We ran r2SCAN+D4 on Ca2MgO3 [Immm, no. 71] (at 3 GPa) and found that its calculated lowest direct band-gap energy E_dir is 5.139 eV.
We ran hybrid DFT (HSE06) on In3P2As [P3m1] and found that its calculated lowest direct band-gap energy E_dir is 0.951 eV.
When YSc2InN4 [Pmm2, no. 25] (+2% biaxial strain in (010), no Poisson relaxation) is calculated with SCAN0, the calculated lowest direct band-gap energy E_dir is 2.775 eV.
We ran PBE0 on Föppl-structure dilithium peroxide (applied [0001]–[11-20] shear of +4.5%) and found that its calculated lowest direct band-gap energy E_dir is 5.137 eV. In experiments on unstrained LiO (P63/mmc), the optical gap is 3.0 eV (powder, 295 K, UV/Vis diffuse reflectance).
When Ba2TcH7 [Cm, no. 8] (applied [001]–[010] shear of +4.5%) is calculated with B1WC, the calculated lowest direct band-gap energy E_dir is 2.881 eV, the strain-induced change in total energy is 0.780 meV/atom and the shear stress is 0.392 GPa.
We ran RS-DDH on Cs2TiSe3 [Cmcm, no. 63] (+2% (010) biaxial strain) and found that its calculated lowest direct band-gap energy E_dir is 2.503 eV.
When magnesium silicon nitride (MgSiN2) [Cm, no. 8] is calculated with B3PW91, the calculated lowest direct band-gap energy E_dir is 4.214 eV. In experiments on MgSiN2 (Pna21), the smallest direct gap is 6.35 eV (film, optical transmittance).
We ran DFT (LDA) on ordered AlP0.2Sb0.8 [R3m, no. 160] (at 4.5 GPa) and found that its calculated lowest direct band-gap energy E_dir is 0.304 eV.
When CaTlSeCl [R3m, no. 160] (using the CaTlSeBr cell parameters) is calculated with hybrid DFT (HSE06), the calculated lowest direct band-gap energy E_dir is 3.373 eV.
When bismuth oxyselenide (Bi2O2Se) [I4/mmm, no. 139] (+2% (100) biaxial strain) is calculated with hybrid DFT (HSE06), the calculated lowest direct band-gap energy E_dir is 1.891 eV, the strain-induced change in total energy is 6.725 meV/atom and the mean in-plane stress σ∥ (positive = tensile) is 2.865 GPa.
We ran hybrid DFT (HSE06) on Ba2La2Ag2SeS5 [Cm, no. 8] (using the Sr2La2Ag2SeS5 cell parameters) and found that its calculated lowest direct band-gap energy E_dir is 1.909 eV.
We ran GW (G0W0 from HSE06) on calcium pyroantimonate (Ca2Sb2O7) [C2/m, no. 12] and found that its calculated lowest direct band-gap energy E_dir is 5.818 eV.
We ran HSE06+D3 on NbSe2I2 [C2/m, no. 12] and found that its calculated lowest direct band-gap energy E_dir is 1.921 eV.
When BaSr5Si2O10 [Fmm2, no. 42] (-3.6% (001) biaxial strain) is calculated with hybrid DFT (HSE06), the calculated lowest direct band-gap energy E_dir is 5.281 eV.
We ran rVV10 on Hg2Te2Se3S [Cm, no. 8] (+1.5% (001) biaxial strain) (remark: doubtful: the gap is so narrow that the bands may be crossed or inverted) and found that its calculated lowest direct band-gap energy E_dir is 0.260 eV.
We ran hybrid DFT (HSE06) on Na2AsInTe4 [P2/m, no. 10] and found that its calculated lowest direct band-gap energy E_dir is 0.854 eV.